Simulation summary

Task: estimate the r2SCAN+rVV10 result for AtEu2F3 [P-3m1].
Answer: formation energy per atom -3.50 eV/atom

Task: estimate the r²SCAN result for Gd3NTl2Yb3 [R3m].
Answer: formation energy per atom -0.68 eV/atom

Task: estimate the r²SCAN result for MgO2V [P-1] (no spin).
Answer: formation energy per atom -2.40 eV/atom

Q: What does r²SCAN give for Lu2Pt2In [P4/mbm]?
A: The formation energy per atom is -1.18 eV/atom.

Task: estimate the r2SCAN+D3 result for lithium aluminum telluride (LiAlTe2) [P3m1].
Answer: formation energy per atom -0.69 eV/atom

Q: What does r²SCAN give for Eu3LiN2 [P-6m2]?
A: The formation energy per atom is -0.85 eV/atom.

Task: estimate the r2SCAN+D4 result for LuAgTeSe [P212121].
Answer: formation energy per atom -1.16 eV/atom

Q: What does r2SCAN+rVV10 give for Cl6CoFe [P2/m]?
A: The formation energy per atom is -1.05 eV/atom.

Task: estimate the GGA-PBE result for PuPt2 [Fd-3m].
Answer: formation energy per atom -0.84 eV/atom
In experiments on it, the formation enthalpy is -190 kJ/mol (298 K, Knudsen effusion mass spectrometry).

Q: What does r²SCAN give for AsCCa2Sc [P4/mmm]?
A: The formation energy per atom is -0.66 eV/atom.

Task: estimate the GGA-PBE result for Ag3K3P2 [R-3m].
Answer: formation energy per atom -0.35 eV/atom

Task: estimate the r2SCAN+rVV10 result for Sr2ZnO2I2 [I4/mmm].
Answer: formation energy per atom -2.20 eV/atom

Task: estimate the r2SCAN+rVV10 result for Co3Ni2Y [P6/mmm].
Answer: formation energy per atom -0.14 eV/atom

Q: What does r²SCAN give for Li2PdS2 [Cmc2_1]?
A: The formation energy per atom is -1.01 eV/atom.

Q: What does r2SCAN+U give for elpasolite F6FeNaRb2?
A: The formation energy per atom is -2.98 eV/atom.

Q: What does r2SCAN+rVV10 give for platinum tetrafluoride (PtF4) [Cmce]?
A: The formation energy per atom is -1.39 eV/atom.
Experimentally, PtF4 (Fdd2) has a formation enthalpy of -681.2 kJ/mol (at 298 K, by solution calorimetry).

Q: What does r2SCAN+rVV10 give for CsLa2NaO4 [P2_1/m]?
A: The formation energy per atom is -2.83 eV/atom.

Task: estimate the r2SCAN+rVV10 result for KAgHg(CN)3 [C2/m].
Answer: formation energy per atom 0.15 eV/atom

Q: What does r2SCAN+D4 give for nitrate radical (NO3) [Cmme]?
A: The formation energy per atom is 0.01 eV/atom.

Q: What does r²SCAN give for Ca2I2O7 [C2/m]?
A: The formation energy per atom is -1.47 eV/atom.

Task: estimate the r²SCAN result for LaSi2 [Cmmm].
Answer: formation energy per atom -0.68 eV/atom
As measured, LaSi2 (I41/amd) has a formation enthalpy of -44.4 kcal/mol (298 K).

Task: estimate the r2SCAN+rVV10 result for Br6KRb2Y [P4_2/m].
Answer: formation energy per atom -2.10 eV/atom

Q: What does r2SCAN+U give for CoF6In [P-1]?
A: The formation energy per atom is -2.47 eV/atom.

Task: estimate the r²SCAN result for Al2Fe3Si4 [Cmcm].
Answer: formation energy per atom -0.25 eV/atom